Computed values

Compound & Symmetry & Case & Functional & Remark & Result & experimental value \\
\hline
Zr3Ti2Ga3 & P63/mcm & - & r²SCAN & - & volume 18.7 Å³ per atom & volume = 18.94 Å³/atom (diffraction) \\
SrLaMnTaO$_{6}$ & Pc & - & r²SCAN & - & shear modulus 64 GPa; Young's modulus 169 GPa & - \\
Sc$_{5}$Pd$_{2}$Ga$_{5}$(103) & Immm & - & PBEsol & - & surface energy 1.49 J/m² & - \\
HoIrCu & Imma & - & r²SCAN & - & shear modulus 56 GPa; Young's modulus 151 GPa & - \\
fcc La & Fm-3m & (311) surface & r²SCAN+rVV10 & - & surface energy 0.95 J/m² & - \\
Ba$_{2}$NF(10$\bar{1}$7) & R$\bar{3}$m & - & r²SCAN & - & surface energy 0.37 J/m² & - \\
L12 LaPb$_{3}$ & Pm$\bar{3}$m & - & r²SCAN & - & theoretical band gap 0.00 eV & band gap = 0 eV (a metal, no gap) \\
ScPt$_{12}$B$_{6}$ & Cmc2$_{1}$ & - & r²SCAN & - & bulk modulus 215 GPa & - \\
ZrTeSe & P2$_{1}$/m & neutral missing zirconium atom & r²SCAN+rVV10 & - & change of the net moment by a vacancy 0.00 μB & - \\
Ba$_{2}$InRuO$_{6}$ & P$\bar{3}$m1 & - & r²SCAN & - & theoretical band gap 1.28 eV & - \\
Ba2CuO2Cl2 & I4/mmm & - & r²SCAN+rVV10 & - & bulk modulus 64 GPa & - \\
Sr$_{5}$YO$_{6}$(001) & C2/m & - & r²SCAN & on (001), next to O and Sr & energy of H2's fragments side by side in r2SCAN 0.01 eV & - \\
NaCaSiO$_{3}$(OH) & P2$_{1}$ & - & G0W0@r²SCAN & - & theoretical band gap by G0W0 7.81 eV & - \\
Zr$_{12}$Zn$_{12}$O & F$\bar{4}$3m & non-spin-polarized & r²SCAN & - & theoretical band gap 0.00 eV & - \\
Ca$_{26}$CuF$_{54}$ & Immm & - & r²SCAN & the magnetic order is undecided & magnetic moment 0.01 μB per atom & - \\
BaNb$_{7}$O$_{9}$ & P4/mmm & - & r²SCAN & - & shear modulus 131 GPa; Young's modulus 328 GPa & - \\
BaBi$_{2}$O$_{4}$ & C2/m & - & r²SCAN & - & volume 21.5 Å³ per atom & - \\
Ag$_{16}$ScAl$_{7}$B$_{8}$O$_{32}$ & I$\bar{4}$ & - & HSE06 & - & formation energy -1.76 eV per atom & - \\
Mg3CdS4 & P-43m & N on S's site & the study of a defect (r²SCAN, along one configuration coordinate) & - & width of the defect's emission band at half its height, at 300 K 0.46 eV; defect's Huang-Rhys factor 17.2 & - \\
α-Hf(20$\bar{2}$1) & - & - & r²SCAN & - & work function 3.86 eV & Hf (P63/mmc): work function = 3.53 eV (thermal work function, thermionic) \\
CsErZnTe$_{3}$ & Cmcm & - & HSE06 & 4f levels left out & theoretical band gap 2.09 eV & band gap = 2.12 eV (approximate value) \\
MgZnGe & P4/nmm & - & r²SCAN+rVV10 & - & bulk modulus 71 GPa & - \\
Nb$_{2}$Te$_{2}$S & P2$_{1}$/m & - & r²SCAN+rVV10 & - & mean surface energy of the equilibrium shape 0.33 J/m²; share of the equilibrium shape on its main form of face 68 %; flatness of the equilibrium shape 4.75; elongation of the equilibrium shape 1; sphericity of the equilibrium shape 0.63; formation energy of a 5 nm particle -0.627 eV per atom & - \\
CsSmZnTe3 & Cmcm & - & HSE06 & 4f levels left out & theoretical band gap 2.13 eV & - \\
PbSi7 & P-43m & - & PBEsol & - & density 3.82 g/cm³; energy above competing phases 176 meV/atom; states at Fermi level 0.05 per eV per atom & - \\
Pd4Pt5Al4 & I4/m & - & r²SCAN & - & energy above competing phases 51 meV/atom; cohesive energy 5.34 eV/atom; states at Fermi level 0.30 per eV per atom & - \\
Ca$_{3}$CdSe$_{4}$ & P$\bar{4}$3m & - & r²SCAN+rVV10 & - & bulk modulus 40 GPa & - \\
Ba$_{3}$Ag$_{4}$Sn$_{4}$ & Immm & - & r²SCAN+rVV10 & - & formation energy -0.45 eV per atom & - \\
Be$_{16}$InGe$_{15}$As$_{32}$ & P$\bar{4}$ & - & r²SCANh & - & theoretical band gap 0.00 eV & - \\
ordered NiGe$_{0.5}$Si$_{0.5}$ & P2$_{1}$/m & interstitial iron atom & r²SCAN & with one Ni atom pushed out of its site, sensitive to the k-mesh, with the framework broken & binding energy of one added Fe atom -1.25 eV & - \\
Be8GaSn7As16 & I-4 & (103) surface & r²SCAN & - & surface energy 0.86 J/m² & - \\
ZrSi$_{2}$(111) & Cmcm & - & PBEsol & - & surface energy 1.75 J/m² & - \\